Al5Zr16N12 in Pmma by r2SCAN meta-GGA → D_calc 6.35 g/cm^3, cohesive energy Ec 6.59 eV/atom, density of states at the Fermi level 0.343 per eV per atom
S₂SeZn₃ in Imm2, no. 44 by r2SCAN meta-GGA → average volume per atom 20.6 A^3/atom
Rh₄Y₅ in Pnma, no. 62, (010)-oriented surface by r2SCAN meta-GGA (remark: on (010), next to Rh and Y) → Ea(N₂(g) dissociative adsorption, r2SCAN) 0.39 eV, activation barrier Ea for N₂(ads) dissociation calculated with the r2SCAN functional 1.08 eV, ETS for N₂ dissociation in r2SCAN 0.39 eV, r2SCAN dissociative adsorption energy of N₂ (adjacent fragments) -0.69 eV
S₄Se₂W₃ in Cm, no. 8 by vdW-DF3-opt2 → enthalpy of formation -0.79 eV/atom
LiMo₈Ni₇O₃₂ in P2, no. 3 by r2SCAN meta-GGA (remark: the magnetic order is undecided) → magnetization M 0.11 Bohr magnetons per atom
NiAs-type AsMn by r2SCAN, harmonic → lowest zone-centre optical mode frequency calculated with r2SCAN (negative if imaginary) 142 cm^-1, highest zone-centre mode frequency from r²SCAN, neglecting LO–TO splitting 269 cm^-1, minimum r2SCAN phonon frequency at cell-doubling zone-boundary points (negative if imaginary) 78 cm^-1, r2SCAN imaginary soft-mode frequency (most negative value, 0 if none) 0 cm^-1, r²SCAN maximum phonon frequency ω_max 269 cm^-1, ⟨ωph⟩ (r2SCAN) 163 cm^-1
Cs₃S₄Se in P1, no. 1 by r2SCAN+rVV10 → magnetization M 0.00 Bohr magnetons per atom
Ca₂O₄Ti in I4/mmm, no. 139 by r2SCAN+rVV10 → elastic shear modulus 93 GPa, E 234 GPa
CuF₃₂Pa₄Tl₁₁ in Cm, no. 8 by PBE0, of the electrons alone, at long wavelengths → index of refraction 1.647, double refraction 0.027
Ba₃₈Bi₁₆LaMoO₁₆ in I4/mmm, no. 139 by r2SCAN+rVV10 → D_calc 6.25 g/cm^3, formation energy with respect to competing phases 100 meV atom⁻¹, cohesive energy Ec 4.39 eV/atom, density of states at the Fermi level 0.00 per eV per atom
BaMn2Bi2 in P-3m1, (01-11) surface by r2SCAN+rVV10 → E_surf 0.46 J m-2
RhTa in P4/mmm, no. 123 by r2SCAN meta-GGA → current spin polarisation (positive for majority spin) 0.00 %, minimum plasma energy ħω_p over all directions 7.42 eV, maximum plasma frequency over all directions 7.60 eV, ρλ 6.3 10⁻¹⁶ Ω m², ρλ along the best axis 6.2 10⁻¹⁶ Ω m², highest ρλ among the transport axes 6.3 10⁻¹⁶ Ω m²
InO₃Ta in C2/m, no. 12 by a search for hops corrected in HSE06 (with a learned potential, which alone relaxed some or all structures) (remark: here with no correction for the supercell's size) → Em (Cu_i, lowest-barrier path, HSE06) 0.46 eV
Ca₃N₄ in P1̄, no. 2, point defect Heᵢ by r2SCAN meta-GGA (remark: in a cell of 28 atoms) → binding energy for single-He insertion -0.27 eV, relaxation volume of one He interstitial 0.9 Å³
As₂O₇Ti in P2₁/c, no. 14 by r2SCAN meta-GGA → compression modulus 36 GPa
ordered MoSe₀.₅S₁.₅ in P3m1, no. 156 by G0W0 from r2SCAN → computed G₀W₀ gap 1.16 eV; vs lab value: MoSe0.5S1.5 (alloy, P63/mmc): optical gap 1.79 eV (1 layer, photoluminescence)
MgO₆Ti₃ in R3, no. 146 by r2SCAN meta-GGA → enthalpy of formation -3.19 eV/atom
Rb2SeS4 in C2, pair: S Se by a learned potential, in random cells that it relaxed and DFT didn't → ordering energy ΔE_ord from a machine-learned interatomic potential, in cells optimised with that potential and not with DFT 1 meV atom⁻¹
PtRhSi₂ in P2₁/m, no. 11 by r2SCAN meta-GGA → D_calc 10.20 g/cm^3, formation energy with respect to competing phases -34 meV atom⁻¹, cohesive energy Ec 5.94 eV/atom, density of states at the Fermi level 0.14 per eV per atom
GaNi₃Sb in P6̄m2, no. 187, (101̄1)-oriented surface, spin polarisation off by r2SCAN meta-GGA → E_surf 1.61 J m-2
AlBeGdO₄ in Pnma, no. 62 by r2SCAN meta-GGA → maximum on-site magnetic moment 6.82 μ_B, magnetization 0.00 T, FM stabilisation energy against the most favourable competing order -1 meV per magnetic atom
Al8Mo11ReN24 in Amm2 by r2SCAN meta-GGA → D_calc 7.01 g/cm^3, formation energy with respect to competing phases 18 meV atom⁻¹, cohesive energy Ec 5.77 eV/atom, density of states at the Fermi level 0.10 per eV per atom
Co21PdAl17Te2 in I4mm by r2SCAN meta-GGA → D_calc 6.76 g/cm^3, formation energy with respect to competing phases 56 meV atom⁻¹, cohesive energy Ec 4.54 eV/atom, density of states at the Fermi level 0.31 per eV per atom
Cu₆H₂NiOs₆Ru₃Zn₂ in P3m1, no. 156 by r2SCAN meta-GGA → compression modulus 234 GPa